Calculated properties

Na2SiS3 (space group Cmc21)
functional: DFT-PBEsol
volume: 23.7 Å³/atom

LaInCl6 (space group C2/c, no. 15)
functional: MACE-MPA-0+D3(BJ) (machine-learned potential)
volume: 30.3 Å³/atom

CuB2GeO6 (space group R-3, no. 148)
functional: DFT-r2SCAN
volume: 8.7 Å³/atom

Ca3Y3As2PS3 (space group Cm, no. 8)
functional: DFT-PBEsol
volume: 23.1 Å³/atom

BiNbSe4 (space group Pnna)
functional: SevenNet-l3i5 (machine-learned potential)
volume: 28.2 Å³/atom

Ca2Nb2O7 (space group C2/m), -1% biaxial strain in the (001) plane
functional: DFT-PBEsol
volume: 15.7 Å³/atom
lab value: unstrained Ca2Nb2O7 (Pna21): volume 12.73 Å³/atom (293 K, diffraction)

C18H4F4N4S4 (space group P-1, no. 2), at a pressure of 2 GPa
functional: r²SCAN+D3(BJ)
volume: 10.8 Å³/atom
lab value: C18H4F4N4S4 (P-1) at ambient pressure: volume 12.15 Å³/atom (93 K, diffraction)

wurtzite InSb, ε_[0001] = +1.2%, uniaxial
functional: DFT-r2SCAN
volume: 35.5 Å³/atom
lab value: unstrained InSb (F-43m): volume 34.12 Å³/atom (diffraction)

Fe2CoNi (space group P4/mmm)
functional: MACE-MPA-0 (machine-learned potential)
volume: 11.7 Å³/atom

delafossite PdCoO2 (space group R-3m, no. 166)
functional: HSE12s
volume: 10.0 Å³/atom

Sn3GeTe4 (space group Pmmm, no. 47)
functional: DFT-r2SCAN
volume: 30.9 Å³/atom

Ge3Sn2S2Te3 (space group R3m, no. 160)
functional: DFT-r2SCAN
volume: 26.9 Å³/atom

IrGe (space group P2_13, no. 198)
functional: DFT-PBEsol
volume: 14.4 Å³/atom
lab value: IrGe (Pnma): volume 15.37 Å³/atom (diffraction)

CsScSSe (space group R3m, no. 160)
functional: DFT-PBEsol
volume: 26.5 Å³/atom

ZnHg4S5 (space group P3m1, no. 156)
functional: PET-OMAD-S (machine-learned potential)
volume: 24.0 Å³/atom

NbMoCo10 (space group R-3, no. 148)
functional: DFT-PBEsol
volume: 11.2 Å³/atom

SrFe2Se4 (space group I4/m, no. 87), biaxial ε_∥ = +1.6%, (001) plane
functional: SevenNet-0 (machine-learned potential)
volume: 24.5 Å³/atom

CaBe2Ge2-type YIr2Si2, ε_[001] = +2.4%, uniaxial
functional: PET-OMat-S (machine-learned potential)
volume: 17.0 Å³/atom
lab value: unstrained YIr2Si2 (P4/nmm): volume 16.12 Å³/atom (293 K, diffraction)

Ti5Pt (space group C2/m, no. 12)
functional: DFT-r2SCAN
volume: 16.4 Å³/atom

Sc4CdCu2Zn (space group R-3m, no. 166), biaxial ε_∥ = +1.5%, (0001) plane
functional: DFT-HSE06
volume: 19.5 Å³/atom

CaPb2Te3 (space group Immm), +0.5% uniaxial strain along [010]
functional: PET-OMat-S (machine-learned potential)
volume: 34.8 Å³/atom

Pd3InSnBi (space group R3, no. 146)
functional: PET-OMAD-S (machine-learned potential)
volume: 20.0 Å³/atom

Al3Sc2In2N7 (space group I4/mmm, no. 139), biaxial ε_∥ = -0.75%, (001) plane
functional: DFT-PBEsol
volume: 10.5 Å³/atom

Co5NiTe8 (space group F-43m, no. 216)
functional: MACE-MPA-0 (machine-learned potential)
volume: 21.2 Å³/atom